Simulation summary

UVC2 (space group Pnma), +0.75% uniaxial strain along [001]
functional: DFT (PBEsol)
DOS within ~0.4 eV of EF: 0.943 states/eV per atom
E_strain: 0.723 meV per atom
uniaxial stress σ (positive in tension): 2.686 GPa

tetragonal Co2RuNi2Al5 (space group P4mm, #99)
functional: DFT-LDA
magnetization M: 0.01 Bohr magnetons per atom

tetragonal Co3Cd2 (space group P4/mmm, #123)
functional: SevenNet-0 (machine-learned potential)
remark: doubtful: it relaxed to a cell whose proportions differ from the given one's by over 8%
GH: 44.77 GPa
aggregate Young's modulus Y (VRH): 118.8 GPa
elastic stiffness c11: 197.8 GPa
elastic stiffness c12: 80.80 GPa
elastic stiffness c13: 91.54 GPa
elastic stiffness c33: 127.3 GPa

B2 lead monosulfide, at 1.5 GPa
functional: vdW-DF3-opt1
V/N: 22.9 Å³/atom
lab value: PbS (Fm-3m) at ambient pressure: volume 25.86 Å³/atom (120 K, diffraction)

monoclinic Zr2CoNiSi2 (space group C2/m, #12), ε_[100] = +0.75%, uniaxial
functional: r2SCAN+SOC
DOS within ~0.2 eV of EF: 0.543 states/eV per atom

Y5Mo2O12 (space group C2/m), +3% uniaxial strain along [100], other dimensions held
functional: r2SCAN meta-GGA
magnetization M: 0.05 Bohr magnetons per atom

PbSnO3 (space group Fd-3m)
functional: r2SCAN meta-GGA
DOS within ~0.4 eV of EF: 0.652 states/eV per atom

monoclinic Sn5Se3Te2 (space group C2/m, #12), at 1.5 GPa
functional: PET-OMAD-S (machine-learned potential)
V/N: 27.3 Å³/atom